Calculated properties

[optPBE-vdW] Mg3CdZn2Te6 (P1): computed largest gap near EF = 1.413 eV, computed ε(lowest unoccupied) − ε(highest occupied) = 1.413 eV
[TASK] Pb4Sn3S4Se3 (Cm): computed largest gap near EF = 0.553 eV, computed ε(lowest unoccupied) − ε(highest occupied) = 0.553 eV
[HSEsol] Ge7SSe5Te (Cm), neutral Ge_Se (site 3 of 5), 42-atom simulation cell: computed largest gap near EF = 0.326 eV, computed ε(lowest unoccupied) − ε(highest occupied) = 0.000 eV
[DSH] CaSeO3 (P21/c): computed largest gap near EF = 7.607 eV, computed ε(lowest unoccupied) − ε(highest occupied) = 7.607 eV
[HSE06 hybrid DFT] Ca4Au8SO15 (P1): computed largest gap near EF = 2.991 eV, computed ε(lowest unoccupied) − ε(highest occupied) = 2.991 eV
[r2SCAN meta-GGA] monoclinic Ag2CO3, Se_C, x_Se = 25%: computed largest gap near EF = 1.089 eV, computed ε(lowest unoccupied) − ε(highest occupied) = 1.089 eV; vs measured: Ag2CO3 (P21/m): optical gap 2.36 eV (from a Tauc plot for an indirect gap, at an unstated temperature, by diffuse reflectance, on a powder)
[DD-RSH-CAM] AuClCsRb (R3m), substitutional K on the Rb site, 1 in 7: computed largest gap near EF = 4.466 eV, computed ε(lowest unoccupied) − ε(highest occupied) = 4.466 eV
[DFT (PBEsol)] Cs2TlTiCl6 (Fm-3m): computed largest gap near EF = 2.234 eV, computed ε(lowest unoccupied) − ε(highest occupied) = 0.000 eV
[HSE06 hybrid DFT] Cd7ZnSe5Te3 (Pm), Cl_Se (site 2 of 5), 1 of 10 replaced: computed largest gap near EF = 1.176 eV, computed ε(lowest unoccupied) − ε(highest occupied) = 0.000 eV
[r2SCAN meta-GGA] ramsdellite TiO2 (Pnma), P substituting for Ti, 1 in 8: computed largest gap near EF = 2.106 eV, computed ε(lowest unoccupied) − ε(highest occupied) = 0.256 eV; vs measured: TiO2 (TiO2(B)): band gap 3.0 eV (n-type)
[WC] monoclinic HfO2 (P21/c), Sn_Hf, 1 of 8 replaced: computed largest gap near EF = 3.527 eV, computed ε(lowest unoccupied) − ε(highest occupied) = 3.527 eV; vs measured: undoped HfO2 (monoclinic, P21/c): band gap 5.7 eV
[DFT (PBEsol)] RaBiO2I (C2/c): computed largest gap near EF = 2.814 eV, computed ε(lowest unoccupied) − ε(highest occupied) = 2.814 eV